Crystal  Symmetry  System  experiment  Method  Remark  Result
layered hexagonal aluminum nitride  #194  -  AlN (P63mc): volume 10.43 Å³/atom (diffraction)  PBEsol  -  volume 9.8 Å³/atom
MgZn3O4  Pmm2  -1.6% uniaxial strain along [100]  -  r2SCAN  doubtful  hole mass (harmonic mean over directions) 0.732 m_e
HfTi2Cr2N5  #160  -  -  PBE  -  volume 9.7 Å³/atom
Cs2CuInBr6  #139  -  -  PBE  -  lattice constant a 8.098 Å; lattice constant c 10.65 Å; density 4.390 g/cm³; mean distance to the nearest neighbour 2.827 Å; shortest distance from Cu to its first shell of neighbours 2.353 Å; longest distance from Cu to its first shell of neighbours 2.353 Å
Ba4HgSnS6  #164  -  -  PET-OMat-S (machine-learned potential)  -  energy of formation -1.41 eV/atom
Tl5AlBi6  #139  -  -  PBEsol  doubtful  density of states within about 0.4 eV of the Fermi level 0.543 states/eV per atom
ordered AlAs0.6Sb0.4  #160  -  -  MACE-MPA-0+D3(BJ) (machine-learned potential)  -  energy of formation -0.26 eV/atom
LiErSe2  #166  +2.4% biaxial (0001) strain at constant perpendicular cell length  -  MACE-MPA-0 (machine-learned potential)  -  energy relative to the unstrained cell 9.313 meV/atom; mean in-plane stress, positive in tension 2.572 GPa